First-principles data

When orthorhombic ZnGeN2 [Pna2_1] (+2% biaxial strain in the (001) plane) is calculated with PBE, the a-axis length is 5.621 angstrom, the unit-cell parameter b is 6.626 angstrom, the cell length c is 5.202 angstrom, the crystal density is 5.693 g cm⁻³, the mean NN distance is 1.939 angstrom and the shortest center-to-vertex distance in the Zn coordination polyhedron is 2.073 angstrom. In the lab, ZnGeN2 (Pna21) shows a = 5.467, b = 6.446, c = 5.191 Å (powder XRD, on the paper's own axes).

When orthorhombic Ni2 Pd1 [Immm] is calculated with PBEsol, the a-axis length is 2.605 angstrom, the unit-cell parameter b is 3.523 angstrom, the cell length c is 7.776 angstrom, the crystal density is 10.42 g cm⁻³, the mean NN distance is 2.513 angstrom and the shortest center-to-vertex distance in the Pd coordination polyhedron is 2.544 angstrom.

When orthorhombic O4 Pt1 Ru1 [Cmmm] (+1.5% uniaxial strain along [010]) is calculated with PBEsol, the a-axis length is 6.365 angstrom, the unit-cell parameter b is 6.461 angstrom, the cell length c is 3.116 angstrom, the crystal density is 9.333 g cm⁻³, the mean NN distance is 1.957 angstrom and the shortest center-to-vertex distance in the Pt coordination polyhedron is 2.001 angstrom.

When monoclinic Ba2 La1 Nb1 S6 [C2/m] (+1.6% biaxial strain in the (001) plane) is calculated with PBE, the a-axis length is 12.63 angstrom, the unit-cell parameter b is 7.339 angstrom, the cell length c is 7.372 angstrom, the crystal density is 4.174 g cm⁻³, the mean NN distance is 2.644 angstrom and the shortest center-to-vertex distance in the S coordination polyhedron is 2.461 angstrom.

When orthorhombic Fe1 Mn1 Ni3 Pd3 [Amm2] (-1.5% biaxial strain in the (001) plane) is calculated with PBEsol, the a-axis length is 3.626 angstrom, the unit-cell parameter b is 7.333 angstrom, the cell length c is 7.442 angstrom, the crystal density is 10.17 g cm⁻³, the mean NN distance is 2.545 angstrom and the shortest center-to-vertex distance in the Ni coordination polyhedron is 2.527 angstrom.

When orthorhombic Mo1 Re1 S3 Se1 [Pmm2] is calculated with PBE+D3(BJ), the a-axis length is 3.140 angstrom, the unit-cell parameter b is 12.23 angstrom, the cell length c is 5.500 angstrom, the crystal density is 7.191 g cm⁻³, the mean NN distance is 2.413 angstrom and the shortest center-to-vertex distance in the Se coordination polyhedron is 2.532 angstrom.

When tetragonal Fe2 Mn2 Ni5 Pt1 [P4mm] (+0.5% uniaxial strain along [001]) is calculated with PBE, the a-axis length is 2.649 angstrom, the cell length c is 17.39 angstrom, the crystal density is 9.659 g cm⁻³, the mean NN distance is 2.534 angstrom, the shortest center-to-vertex distance in the Pt coordination polyhedron is 2.649 angstrom and the maximum first-shell bond length around platinum is 2.669 angstrom.

We ran r²SCAN on orthorhombic Al3 Ga2 Sb5 [Imm2] (-0.75% biaxial strain in the (100) plane) and found that its a-axis length is 4.383 angstrom, its unit-cell parameter b is 21.63 angstrom, its cell length c is 6.113 angstrom, its crystal density is 4.753 g cm⁻³, its mean NN distance is 2.652 angstrom and its shortest center-to-vertex distance in the Ga coordination polyhedron is 2.643 angstrom.

We ran r2SCAN+rVV10 on WMoS3Te [P21/m] and found that its a-axis length is 5.616 angstrom, its unit-cell parameter b is 3.256 angstrom, its cell length c is 13.25 angstrom, its crystal density is 6.906 g cm⁻³, its mean NN distance is 2.453 angstrom and its angle between the a and c axes of the conventional cell is 92.30 degrees.

When orthorhombic Ga5 Mn2 Nd3 Sn4 [Immm] is calculated with PBE, the a-axis length is 4.392 angstrom, the unit-cell parameter b is 10.90 angstrom and the cell length c is 12.86 angstrom.

When Heusler MnRh2Sn is calculated with PBE, the a-axis length is 6.292 angstrom, the crystal density is 10.12 g cm⁻³ and the mean NN distance is 2.724 angstrom. Experimentally, it has a = 6.242 Å (L2_1 Heusler, 293 K).

When Ir5Ni3Ge4 [Pmm2] (at 2 GPa) is calculated with PBEsol, the a-axis length is 3.971 angstrom, the unit-cell parameter b is 5.306 angstrom, the cell length c is 7.585 angstrom, the crystal density is 14.83 g cm⁻³, the mean NN distance is 2.444 angstrom and the shortest center-to-vertex distance in the Ni coordination polyhedron is 2.313 angstrom.